How well do first-principles methods describe C12H12N2O6 (P-1)?

### Volume
| source | value | notes |
|---|---|---|
| r2SCAN+rVV10 | 8.98 Å³/atom | calculated |
| experiment | 9.74 Å³/atom | 298 K, diffraction |